In2Al2STe3 [P3m1] (+1% biaxial strain in the (0001) plane) was studied in HSE06+D3, where its strain normal to the (0001) plane equals -0.709 %. wolframite-type MgWO4 [P2/c] (-1.5% uniaxial strain along [010]) was studied in RS-DDH, where its theoretical band gap equals 5.50 eV. When unstrained MgWO4 (wolframite, monoclinic, P2/c) is measured, the band gap is 4.06 eV. Within MACE-MPA-0 (machine-learned potential), ordered Hg0.75Zn0.25Se [Amm2] is found to have a shear modulus (Hill average) of 14.15 GPa, a Young's modulus (Hill average) of 38.19 GPa, a Poisson's ratio (Hill average) of 0.349, a longitudinal speed of sound in a polycrystal of 2.949 km/s, a transverse speed of sound in a polycrystal of 1.419 km/s and an elastic Debye temperature of 154.6 K. Within G0W0+BSE, C3H6WN2O6 [P21/m] is found to have a binding energy of the lowest direct exciton of 2.972 eV, an energy of the lowest bright exciton of 3.799 eV and a refractive index at 589 nm with excitons of 1.707. Within LDA (VWN), YNiIn [C2/m] is found to have a density of states within about 0.2 eV of the Fermi level of 0.646 states/eV per atom. V2TiSi2C5 [P3m1] (+0.5% (0001) biaxial strain) was studied in r²SCAN, where its energy relative to the unstrained cell equals 0.674 meV/atom and its mean in-plane stress, positive in tension equals 2.051 GPa. YScO4 [Cm] (-0.5% biaxial strain in the (001) plane) was studied in r²SCAN (remark: doubtful), where its mean electron effective mass equals 5.13 electron masses. Within vdW-DF-C09, ZrRhGa [P-6m2] is found to have a density of states within about 0.2 eV of the Fermi level of 0.755 states/eV per atom, a mean Fermi velocity of 4.480 10⁵ m/s and an energy relative to the P-62m structure of 97.46 meV/atom. Within PBEsol+DMFT, NiPt [Pmma] (at p = 9 GPa) is found to have a largest lasting moment of a d shell in the paramagnet of 0.311 μB, a largest instantaneous moment of a d shell of 1.059 μB and a mass enhancement of the quasiparticles of 1.595. Within r²SCAN+D3(BJ), TaWSn2S8 [P3m1] (using the TaWV2S8 cell parameters) (remark: doubtful: the result may have an error that comes from the set-up or the analysis) is found to have a shear modulus (Hill average) of 28.41 GPa, a Young's modulus (Hill average) of 76.36 GPa, an elastic constant C13 of 22.69 GPa and an elastic constant C44 of 3.41 GPa. carbon dioxide (CO2) [P42/mnm] (at p = 3 GPa) was studied in HSE06+D3, where its volume equals 12.3 Å³ per atom. As measured, CO2 (Pa-3) at ambient pressure has a volume of 14.82 Å³/atom (150 K, diffraction). InAl7As7Bi [Cm] was studied in r²SCAN, where its volume equals 24.5 Å³ per atom. RuGe3O8 [Immm] was studied in GGA-PBEsol, where its largest spin moment on one atom equals 1.021 μB. Ag2TeCl6 [R-3] (+1% biaxial strain in the (11-20) plane) was studied in rev-vdW-DF2, where its theoretical smallest direct gap equals 2.335 eV. Sc3Au4 [I4/mmm] was studied in GGA-PBEsol, where its elastic constant C33 equals 172.3 GPa, its elastic constant C44 equals 52.56 GPa, its Poisson's ratio (Hill average) equals 0.321, its longitudinal speed of sound in a polycrystal equals 3.822 km/s, its transverse speed of sound in a polycrystal equals 1.963 km/s and its elastic Debye temperature equals 246.0 K. YSc2Al2N5 [R3m] was studied in r²SCAN, where its volume equals 10.8 Å³ per atom. Fe3InCd2 [P4/mmm] was studied in DFT-LDA, where its density of states within about 0.2 eV of the Fermi level equals 0.911 states/eV per atom, its spin polarisation near the Fermi level equals -56.25 %, its shear modulus (Hill average) equals 51.72 GPa, its Young's modulus (Hill average) equals 137.5 GPa, its elastic constant C11 equals 243.8 GPa and its elastic constant C12 equals 62.68 GPa. PICl6 [P-421m] was studied in HSE06+D3, where its onset of strong absorption (10 per μm) equals 4.731 eV, its reflectance at 589 nm equals 8.572 %, its refractive index at 589 nm equals 1.828, its extinction coefficient at 589 nm equals 0.000, its refractive index at 193 nm equals 1.596 and its extinction coefficient at 193 nm equals 0.309. Within GGA-PBEsol, gamma-MnS [P63mc] (at 3 GPa) (remark: not the ground state) is found to have an orbital moment of the most magnetic element of 0.010 μB. Within AM05, Ga2AlAs3 [Cmc21] (uniaxial strain ∥ [100]: -1.5%) is found to have a theoretical band gap of 0.83 eV. Within r²SCAN+D3(BJ), ZrTe5 [Cmcm] (-3% biaxial strain in the (001) plane) is found to have a volume of 32.2 Å³ per atom. Au2HgSiS2Se2 [Fmm2] was studied in r²SCAN, where its volume equals 23.8 Å³ per atom. ordered Mo0.5W0.5O3 [P4mm] (-3% (001) biaxial strain) was studied in r²SCAN, where its energy relative to the unstrained cell equals 31.00 meV/atom and its mean in-plane stress, positive in tension equals -10.89 GPa. Within MACE-MPA-0 (machine-learned potential), Cu2CdGeS3Te [Cm] is found to have a bulk modulus of 55 GPa.